{"compound": "VCl3 (vanadium(III) chloride)", "space_group": "R-3, #148", "method": "revPBE", "total magnetic moment per atom [Bohr magnetons per atom]": 0.50}
{"compound": "MnSb (manganese antimonide)", "space_group": "P63/mmc, #194", "system": "(11-20) facet, 8.0 Å thick film", "method": "r2SCAN meta-GGA", "total magnetic moment per atom [Bohr magnetons per atom]": 1.93}
{"compound": "Ni2Cu3", "space_group": "I4/mmm", "system": "(110) surface, 5.3 Å film", "method": "GGA-PBE", "total magnetic moment per atom [Bohr magnetons per atom]": 0.17}
{"compound": "α-Sr2VO4", "space_group": "I4/mmm", "system": "(001) surface, 18.9 Å film", "method": "GGA-PBEsol", "total magnetic moment per atom [Bohr magnetons per atom]": 0.10}
{"compound": "VBr3", "space_group": "R-3", "method": "r2SCAN meta-GGA", "total magnetic moment per atom [Bohr magnetons per atom]": 0.50}
{"compound": "bcc iron(111) surface", "system": "10.6 Å thick film", "method": "WC", "total magnetic moment per atom [Bohr magnetons per atom]": 2.32}
{"compound": "tolbachite (cupric chloride)", "space_group": "C2/m, #12", "system": "2D form, 2-layer stack", "method": "DFT-LDA", "total magnetic moment per atom [Bohr magnetons per atom]": 0.00}
{"compound": "intermetallic TiAu2", "space_group": "I4/mmm, #139", "method": "r2SCAN meta-GGA", "total magnetic moment per atom [Bohr magnetons per atom]": 0.17}
{"compound": "Ba2FeTaO6", "space_group": "P4/mmm", "method": "GGA-PBEsol", "remark": "not the ground state", "total magnetic moment per atom [Bohr magnetons per atom]": 0.39}
{"compound": "α-Sr2CrO4", "space_group": "I4/mmm", "system": "(001) surface, 19.1 Å film", "method": "GGA-PBEsol", "total magnetic moment per atom [Bohr magnetons per atom]": 0.28}
{"compound": "TiAl2GaO6 (titanium aluminum gallium oxide)", "space_group": "R3, #146", "method": "r2SCAN meta-GGA", "total magnetic moment per atom [Bohr magnetons per atom]": 0.10}
{"compound": "intermetallic CrSn2(0001) surface", "space_group": "P6422, #181", "system": "5.0 Å thick film", "method": "GGA-PBEsol", "total magnetic moment per atom [Bohr magnetons per atom]": 1.30}
{"compound": "1T-CrTe2", "space_group": "P-3m1", "system": "sheet, 2 layers", "method": "vdW-DF-C09", "total magnetic moment per atom [Bohr magnetons per atom]": 0.82}
{"compound": "NiTiCl6 (nickel titanium chloride)", "space_group": "R3, #146", "system": "2D form, 2-layer stack", "method": "PBE+D3(BJ)", "total magnetic moment per atom [Bohr magnetons per atom]": 0.25}
{"compound": "fcc cobalt(111) surface", "system": "8.0 Å thick film", "method": "PW91", "total magnetic moment per atom [Bohr magnetons per atom]": 1.65}
{"compound": "CoPd", "space_group": "R-3m", "method": "GGA-PBE", "total magnetic moment per atom [Bohr magnetons per atom]": 1.09, "measured": "CoPd (alloy, Fm-3m): saturation moment per atom 1.165 μB (magnetic induction)"}
{"compound": "MnSnGe (manganese tin germanide)", "space_group": "P4/nmm, #129", "system": "(100) facet, 8.6 Å thick film", "method": "GGA-PBE", "remark": "not the ground state", "total magnetic moment per atom [Bohr magnetons per atom]": 0.81}
{"compound": "MnPdTe2", "space_group": "P-3m1", "system": "(11-20) surface, 6.2 Å film", "method": "PW91", "total magnetic moment per atom [Bohr magnetons per atom]": 0.84}
{"compound": "L10 FePt", "space_group": "P4/mmm", "system": "(110) surface, 7.6 Å film", "method": "WC", "total magnetic moment per atom [Bohr magnetons per atom]": 1.71}
{"compound": "Heusler MnCo2Si(110) surface", "space_group": "Fm-3m, #225", "system": "7.8 Å thick film", "method": "revPBE", "total magnetic moment per atom [Bohr magnetons per atom]": 1.09}
{"compound": "intermetallic FeCo2", "space_group": "I4/mmm, #139", "method": "GGA-PBE", "total magnetic moment per atom [Bohr magnetons per atom]": 1.88}
{"compound": "TiCrN2 (titanium chromium nitride)", "space_group": "P4/mmm, #123", "system": "(110) facet, 6.2 Å thick film", "method": "GGA-PBEsol", "total magnetic moment per atom [Bohr magnetons per atom]": 0.69}
{"compound": "Mn2SbPSe6", "space_group": "R3, #146", "system": "2D form, 2-layer stack", "method": "r2SCAN+rVV10", "total magnetic moment per atom [Bohr magnetons per atom]": 0.80}
{"compound": "intermetallic Co2PtPd(110) surface", "space_group": "Pmmm, #47", "system": "6.5 Å thick film", "method": "GGA-PBEsol", "total magnetic moment per atom [Bohr magnetons per atom]": 1.19}
{"compound": "L12 TiCo3", "space_group": "Pm-3m, #221", "method": "GGA-PBEsol", "total magnetic moment per atom [Bohr magnetons per atom]": 0.57}
{"compound": "intermetallic NiFe", "system": "slab model of the (110) surface, approx. thickness: 9 Å, orientation: {100} (parent cubic basis)", "method": "optB86b-vdW", "total magnetic moment per atom [Bohr magnetons per atom]": 1.72}
{"compound": "RhCo", "space_group": "R-3m", "system": "(11-20) surface, 4.0 Å film", "method": "AM05", "total magnetic moment per atom [Bohr magnetons per atom]": 1.32}
{"compound": "CoPtB", "space_group": "Fmmm", "method": "GGA-PBE", "total magnetic moment per atom [Bohr magnetons per atom]": 0.38}
{"compound": "Co3Se4 (tricobalt tetraselenide)", "system": "slab model of the (001) surface, ca. 11 Å thick", "method": "GGA-PBEsol", "remark": "doubtful", "total magnetic moment per atom [Bohr magnetons per atom]": 0.00}
{"compound": "intermetallic Ru2Fe4CoNi5", "space_group": "I4mm, #107", "method": "r2SCAN meta-GGA", "total magnetic moment per atom [Bohr magnetons per atom]": 1.39}
{"compound": "intermetallic Fe2CoNi", "space_group": "Pmmm, #47", "method": "GGA-PBEsol", "total magnetic moment per atom [Bohr magnetons per atom]": 1.86}
{"compound": "intermetallic CoPt", "system": "slab model of the (11-20) surface, approx. thickness: 8 Å, orientation: {110} (parent cubic basis)", "method": "r2SCAN meta-GGA", "total magnetic moment per atom [Bohr magnetons per atom]": 1.21}